Calculated properties

Formula	Symmetry	System	Method	V/N [Å3/atom]	experiment
MgPb4S5	R-3m	-	DFT (r2SCAN)	25	-
AgI	P-3m1, No. 164	-	vdW-DF3-opt1	31	AgI (P6mm): volume 34.45 Å³/atom (diffraction)
Cu2HgGeS2Te2	Fmm2, No. 42	-	HISS	24	-
Sb2O5	Fdd2, No. 43	biaxial ε_∥ = +1%, (001) plane	PET-OMAD-S (machine-learned potential)	15	unstrained Sb2O5 (C2/c): volume 11.37 Å³/atom (diffraction)
YAgGa2Al	I-4m2, No. 119	-	DFT (r2SCAN)	19	-
BaSrMg4	F-43m, No. 216	-	DFT (LDA)	30	-
BaAuAs2	Cmcm	-	hybrid DFT (HSE06)	25	-
NbCu	P6_3/mmc, No. 194	-	HISS	16	-
AgAuAl2O4	P-6m2	+2% uniaxial strain along [0001]	PBEsol+D3	11	-
Ca8Cu3Ag	P422, No. 89	-	hybrid DFT (HSE06)	31	-
BTeF	Amm2, No. 38	-	HSE06+D3	26	-
InGaB2As3Sb	Cm, No. 8	-	hybrid DFT (HSE06)	20	-
IrPdCuGa	F-43m, No. 216	biaxial ε_∥ = -2%, (001) plane	HSEsol+SOC	13	-
CsRbAs2F8	C2, No. 5	-	DFT (PBEsol)	20	-
CoPd2Si6	P-3m1, No. 164	-	DFT (r2SCAN)	15	-
KZrAsO5	C2/c	-	DFT (r2SCAN)	15	-
Zn2CdO3	Immm, No. 71	-	DFT (r2SCAN)	11	-
trigonal BaSi2	-	under uniaxial strain of -1.2% in the [0001] direction	OFR2	25	unstrained BaSi2 (P-3m1): volume 25.20 Å³/atom (diffraction)
KNbO3	Amm2	-1.6% biaxial strain in the (010) plane	r2SCAN+D3(BJ)-ATM	13	unstrained KNbO3 (Amm2): volume 12.94 Å³/atom (diffraction)
CoPt2NiSi2	R3m, No. 160	biaxial ε_∥ = -0.75%, (0001) plane	r2SCAN+rVV10	13	-
Sr2BiI	R-3m	-	DFT (r2SCAN)	41	-
TaPt8	I4/mmm	-	hybrid DFT (HSE06)	15	-
In2GaNAs2	I-4m2, No. 119	-	DFT (PBEsol)	22	-
MgNi	P4/mmm, No. 123	-	PET-OMat-S (machine-learned potential)	14	-
ZnHfN2	R-3m, No. 166	-	revTPSS	11	-
In2S2BrI	Pmm2, No. 25	-	HSE06+D3(BJ)	27	-
wolframite-type ScNbO4	-	under uniaxial strain of -1% in the [001] direction	r2SCAN+SOC	12	-
SnGeSi6	P-42m	-2.4% biaxial strain in the (001) plane	DFT (PBEsol)	21	-
Ru2Cu2Zn3Cd	Fmmm, No. 69	biaxial ε_∥ = +1%, (001) plane	DFT (r2SCAN)	14	-
PtNi5	P-6m2	-0.75% biaxial strain in the (0001) plane	MEAM (force field)	12	-
Sr2AuAs	Fm-3m, No. 225	-	PET-OMat-S (machine-learned potential)	28	-
Ba-I	-	biaxial ε_∥ = +1.5%, (001) plane	PET-OMat-S (machine-learned potential)	64	unstrained Ba (Im-3m): volume 62.50 Å³/atom (5 K, diffraction)